Mn₈H₅ (P3̄m1) / DFT (r2SCAN) / cell volume per atom 9 Å3/atom
Hf₅O₂ (C2/c) / DFT (r2SCAN) / cell volume per atom 16 Å3/atom
K₃TlTe₂O₆ (P3̄) / hybrid DFT (HSE06) / cell volume per atom 21 Å3/atom
Pd₂TcZr₃ (P4/mmm) / DFT (r2SCAN) / cell volume per atom 18 Å3/atom
Sb₃Te (Cmcm) / rev-vdW-DF2 / cell volume per atom 31 Å3/atom
Mn3GeC (I4/mcm) / DFT (r2SCAN) / cell volume per atom 12 Å3/atom; vs observed: volume 11.68 Å³/atom (diffraction)
Tl₂Mg₄Ac (P4₂/mnm) / DFT (r2SCAN) / cell volume per atom 26 Å3/atom
calcite LuBO3 (R-3c) / DFT (r2SCAN) / cell volume per atom 11 Å3/atom; vs observed: volume 11.31 Å³/atom (diffraction)
Zr₂NTe (R3m) / DFT (r2SCAN) / cell volume per atom 18 Å3/atom
Cd₂MgSe₃ (Cmc2₁) / DFT (r2SCAN) / cell volume per atom 28 Å3/atom
1T-germanium diiodide / r2SCAN+rVV10 / cell volume per atom 36 Å3/atom; vs observed: GeI2 (P-6m2): volume 32.94 Å³/atom (diffraction)
CaGaAlSe4 (I-4) / r2SCAN+rVV10 / cell volume per atom 26 Å3/atom
YLa₃O₆ (R3̄) / PBE0 / cell volume per atom 17 Å3/atom
ordered Mg₀.₂₅Cd₀.₇₅S (I4̄2m) / DFT (r2SCAN) / cell volume per atom 25 Å3/atom
ullmannite-type PdSbS / DFT-PBEsol / cell volume per atom 20 Å3/atom
W₂CuLuO₈ (P2/c) / r2SCAN+rVV10 / cell volume per atom 12 Å3/atom; vs observed: volume 12.02 Å³/atom (diffraction)
Cd₅Ca₂ (Ibam) / DFT (r2SCAN) / cell volume per atom 25 Å3/atom
KPd2O3 (R-3m) / DFT (r2SCAN) / cell volume per atom 17 Å3/atom; vs observed: volume 16.66 Å³/atom (293 K, diffraction)
MgCa₂Sr (Cmcm) / DFT (r2SCAN) / cell volume per atom 41 Å3/atom
sulvanite copper niobium sulfide / DFT (r2SCAN) / cell volume per atom 21 Å3/atom; vs observed: volume 20.80 Å³/atom (294 K, diffraction)
BiPtBa (P6̄m2) / DFT (r2SCAN) / cell volume per atom 31 Å3/atom
Pd₂LaO₄ (I4₁/a), non-spin-polarized / DFT (r2SCAN) / cell volume per atom 13 Å3/atom
CuKS (Pnma) / r2SCAN+rVV10 / cell volume per atom 29 Å3/atom
ZnS (zinc sulfide) (P6₂22) / HSE06+D3 / cell volume per atom 17 Å3/atom; vs observed: ZnS (8-layer polytype, P63mc): volume 19.71 Å³/atom (diffraction)
SbTeSe₃ (P2₁/m) / r2SCAN+rVV10 / cell volume per atom 30 Å3/atom
AlZr₃O (Cmcm) / DFT (r2SCAN) / cell volume per atom 17 Å3/atom
CaZnOS (calcium zinc oxysulfide) (P6₃mc) / hybrid DFT (HSE06) / cell volume per atom 17 Å3/atom
Na3Co2SbO6 (C2/m) / hybrid DFT (HSE06) / cell volume per atom 11 Å3/atom
Ti4N (Cmmm) / DFT (r2SCAN) / cell volume per atom 15 Å3/atom
Cr₄CaC₄ (I4/m) / DFT (r2SCAN) / cell volume per atom 11 Å3/atom
Rh2O3(II)-type indium oxide / DFT (r2SCAN) / cell volume per atom 12 Å3/atom; vs observed: In2O3 (R-3c): volume 12.61 Å³/atom (diffraction)
Ba₂TeCl₂ (P3̄m1) / DFT (r2SCAN) / cell volume per atom 37 Å3/atom